{"formula": "Mn3CoSi4", "sg": "R3, #146", "case": "-3% strain applied along the [0001] axis", "xc": "WC", "net moment [μB per atom]": 0.2}
{"formula": "HCl", "sg": "I4mm, #107", "case": "at 3 GPa", "xc": "PET-OMat-S+D3(BJ) (machine-learned potential)", "volume [Å³ per atom]": 15, "lab value": "HCl (Cmc21) at ambient pressure: volume = 19.77 Å³/atom (diffraction)"}